{"compound": "Cu2HgSSe3Si", "space_group": "Cm, monoclinic", "method": "HSE", "computed band gap [eV]": 1.17}
{"compound": "ScInTe3", "space_group": "P21/m", "method": "GGA-PBEsol", "computed band gap [eV]": 0.31}
{"compound": "Li7O2Cl3", "space_group": "I4/mmm", "method": "HSE", "computed band gap [eV]": 6.61}
{"compound": "Ba2Mn2O8Sr", "space_group": "R-3m, rhombohedral", "system": "+1.5% biaxial strain in the (0001) plane", "method": "HSE", "computed band gap [eV]": 3.40}
{"compound": "Mo3S3Se2Te", "space_group": "Cm, monoclinic", "system": "-1.5% biaxial strain in the (001) plane", "method": "mTASK", "computed band gap [eV]": 1.36}
{"compound": "CuSe2", "space_group": "P63/mmc, hexagonal", "method": "r²SCAN", "computed band gap [eV]": 0.00, "expt.": "CuSe2 (phase not stated): band gap = 0 eV (a metal, no gap)"}
{"compound": "MgO3Zn2", "space_group": "I4/mmm, tetragonal", "system": "+1.6% biaxial strain in the (001) plane, other dimensions held", "method": "B1WC", "computed band gap [eV]": 2.90, "expt.": "MgO3Zn2 (alloy, P63mc): band gap = 3.99 eV (film, optical transmission)"}
{"compound": "CuInPbSeTe3", "space_group": "P1, triclinic", "method": "r2SCAN+SOC", "computed band gap [eV]": 0.00}
{"compound": "BiTeH", "space_group": "P-1", "method": "HSE", "computed band gap [eV]": 0.00}
{"compound": "F3HLi4", "space_group": "Pm-3m, cubic", "method": "HSE", "computed band gap [eV]": 8.60}
{"compound": "HgSe4SiTl2", "space_group": "I-42m, tetragonal", "system": "+3% biaxial strain in the (100) plane, other dimensions held", "method": "MN12-SX", "computed band gap [eV]": 1.92}
{"compound": "Rb2HOBr", "space_group": "P21/m", "system": "+1% uniaxial strain along [001], other dimensions held", "method": "PBEsol+D3(BJ)", "computed band gap [eV]": 3.35}
{"compound": "CdMgSe2", "space_group": "P4/mmm, tetragonal", "method": "HSE", "computed band gap [eV]": 0.38}
{"compound": "NaLi3Be2S4", "space_group": "Cm", "system": "at 2 GPa", "method": "DSH", "computed band gap [eV]": 5.99}
{"compound": "Sn2PtSe6", "space_group": "P-31m", "method": "LDA (VWN)", "computed band gap [eV]": 0.78}
{"compound": "Ru3SiSn2", "space_group": "Cmmm, orthorhombic", "method": "HSE", "computed band gap [eV]": 0.00}